C13H6O4S5 (Cm): theory against experiment

### Volume
| source | value | notes |
|---|---|---|
| r²SCAN+rVV10 | 12.93 Å³/atom | calculated |
| expt. | 13.71 Å³/atom | 293 K, diffraction |